Ge2Si (space group Imm2) / GFN1-xTB (tight binding) / B0: 74 GPa
Ga5Cd (space group P-6m2) / DFT (PBEsol) / average DOS within approximately ±0.2 eV of the Fermi level: 0.354 states/eV per atom
CaRbI3 (space group Pnma) / DFT (PBEsol) / lattice parameter a: 10.32 Å / unit-cell edge length b: 4.605 Å / c lattice constant: 17.01 Å / theoretical density: 4.160 g/cc / mean nearest-neighbour (NN) spacing: 3.202 Å
4H-metallic silver, -0.75% uniaxial deformation along [1-100] / DFT (PBEsol) / lowest q = 0 optical phonon frequency ν_opt (minus sign if imaginary): 51.87 cm^-1
AlIn3O6 (space group R3), (0001) in-plane biaxial strain of +1.6% / SevenNet-l3i5 (machine-learned potential) / energy difference ΔE with respect to the unstrained lattice: 6.490 meV/atom / avg. in-plane stress (+ = tension): 5.363 GPa
Rb6Co2O5 (space group P42/mnm) / DFT (r2SCAN) / net magnetization: 0.00 Bohr magnetons per atom
Nb2TaC3 (space group Immm), -2.25% [001] uniaxial strain, lateral dimensions fixed / LAK / average DOS within approximately ±0.2 eV of the Fermi level: 0.310 states/eV per atom
GeSi2O6 (space group C222), +1.6% [001] uniaxial strain, lateral dimensions fixed / vdW-DF-cx / energy difference ΔE with respect to the unstrained lattice: 1.885 meV/atom / σ (uniaxial, tension positive): 2.568 GPa
MoTi2C2Si (space group P-6m2) / DFT-LDA / volume per atom: 11.4 Å³ per atom
Mg6S3Se2Te (space group P3m1) / PET-MAD-S 1.6 (machine-learned potential) (remark: without LO-TO splitting) / highest optical phonon frequency at Γ: 396 cm^-1
manganese monotelluride (MnTe) (space group P63/mmc) / DFT-LDA (remark: not the ground state) / average DOS within approximately ±0.2 eV of the Fermi level: 1.268 states/eV per atom / average vF: 2.741 10⁵ m/s / spin polarisation in the vicinity of the Fermi level: -48.31 % / max. atomic spin moment ms: 3.161 μ_B [experimental value: ordered moment 4.62 μB (for Mn, at 2 K, by neutron diffraction, on a single crystal)]
3R-MoSSe (space group R3m), +3% uniaxial deformation along [11-20] / PBE+D3(BJ) / energy difference ΔE with respect to the unstrained lattice: 8.846 meV/atom / σ (uniaxial, tension positive): 5.100 GPa
Ti2SiGe (space group C2/m), (001) in-plane biaxial strain of -1% / DFT (r2SCAN) / lowest q = 0 optical phonon frequency ν_opt (minus sign if imaginary): 23.53 cm^-1
Ta2LiCsO6 (space group Amm2) / DFT (PBE) / volume per atom: 13.7 Å³ per atom
VTaS5 (space group Pm) / DFT (PBEsol) / min. S–1NN distance: 2.208 Å / distance from sulfur to the furthest atom in its first coordination sphere: 2.386 Å
Ni4GeSi3 (space group Pm) / DFT-LDA / lattice parameter a: 5.090 Å / unit-cell edge length b: 3.365 Å / c lattice constant: 5.523 Å / theoretical density: 6.875 g/cc / mean nearest-neighbour (NN) spacing: 2.255 Å / angle between the a and c axes of the conventional cell: 90.06 °
Au2Si (space group P63/mmc) / PET-OMat-S (machine-learned potential) (remark: doubtful: it relaxed to a cell whose proportions differ from the given one's by over 8%) / formation energy from the elements: 0.18 eV/atom
TaNb3C4 (space group P-6m2), +0.8% biaxial strain in the (0001) plane / DFT (r2SCAN) (remark: doubtful) / average DOS within approximately ±0.2 eV of the Fermi level: 0.422 states/eV per atom
FeB-type titanium monosilicide, applied [100]–[010] shear of +3.6% / DFT (PBE) / mean nearest-neighbour (NN) spacing: 2.466 Å / min. Si–1NN distance: 2.394 Å / distance from silicon to the furthest atom in its first coordination sphere: 2.768 Å
VN (space group P-6m2), on the lattice of TaN / DFT (PBEsol) (remark: doubtful) / average DOS within approximately ±0.2 eV of the Fermi level: 0.188 states/eV per atom
HgCdSTe (space group P3m1), (0001) in-plane biaxial strain of -1% / DFT (PBEsol) / energy difference ΔE with respect to the unstrained lattice: 1.531 meV/atom / avg. in-plane stress (+ = tension): -0.778 GPa
BiCu2Br (space group P-6m2) / DFT (PBE) / calculated band gap Eg: 0.00 eV
NbHfCN (space group P-6m2) / PET-MAD-S 1.6 (machine-learned potential) / Voigt–Reuss–Hill shear modulus: 102.0 GPa / VRH Young's modulus: 259.5 GPa / Poisson's ratio (Voigt–Reuss–Hill average): 0.272 / aggregate compressional wave velocity VP: 5.962 km s⁻¹ / transverse wave speed cT in a polycrystalline solid: 3.338 km s⁻¹ / elastic-constant Debye temperature TD: 464.8 K
calcium bromide chloride (CaBrCl) (space group P2/m), (001) in-plane biaxial strain of -1.2% / PBE+D3(BJ) / volume per atom: 29.4 Å³ per atom
MoWS3Te (space group P3m1) / DFT-LDA / volume per atom: 18.6 Å³ per atom
Ge2Al2O5 (space group P-3m1), lattice fixed to that of Ge2Ga2O5 / HSE06@PBE / calculated band gap Eg: 1.33 eV
Mg4AlSb (space group R-3m) / DFT (PBEsol) / volume per atom: 25.0 Å³ per atom
ZnSnN2 (space group Pm) / DFT (PBEsol) (remark: doubtful: it includes the strain energy of another functional's geometry) / ΔE relative to the Pna21 configuration: 53.44 meV/atom
monoclinic hafnium(IV) oxide, (001) in-plane biaxial strain of -0.75% / DFT (PBE) (remark: doubtful) / directionally averaged hole effective mass (harmonic mean): 2.598 mₑ
AgWK2Br6 (space group Fm-3m) / DFT (PBEsol) / formation energy from the elements: -0.85 eV/atom
orthorhombic tridymite (SiO2) (space group C2221), -1% biaxial strain in the (001) plane / DFT (PBEsol) / calculated minimum direct band gap: 5.627 eV [experimental value: unstrained SiO2 (P42/mnm): optical gap 8.75 eV (single crystal, 290 K, optical absorption threshold)]
AlCdZr4C2 (space group P-6m2) / PET-OMAD-S (machine-learned potential) / lowest q = 0 optical phonon frequency ν_opt (minus sign if imaginary): 51.97 cm^-1